Formula	Symmetry	experiment	Theory	Result
pyrite-type CuSe2	-	CuSe2 (Pnnm): volume = 20.40 Å³/atom (diffraction)	DFT-r2SCAN	V/N 19.2 A^3/atom
(11-23)-oriented Pd3Se2 surface	R32	-	r2SCAN+rVV10	surface formation energy 0.87 J/m2
(1 0 0)-oriented Be2SeS surface	P-4m2	-	DFT-r2SCAN	surface formation energy 0.61 J/m2
V2SiO4	C2/m	-	r2SCAN+U	formation energy from the elements -2.33 eV per atom
sigma-AlTa2	P42/mnm	-	DFT-r2SCAN	average vacancy-set energy 2.90 eV
PbTeSe3	Pnma	-	DFT-HSE06	calculated smallest valence-to-conduction band separation at the same k-point 1.46 eV
Zn7MgSe8	F-43m	-	DFT-HSE06	calculated Eg (with SOC) 2.35 eV
W2ZnLi2O8	P-1	-	r2SCAN+U	calculated density 7.02 g/cm^3; energy relative to competing phases -5 meV per atom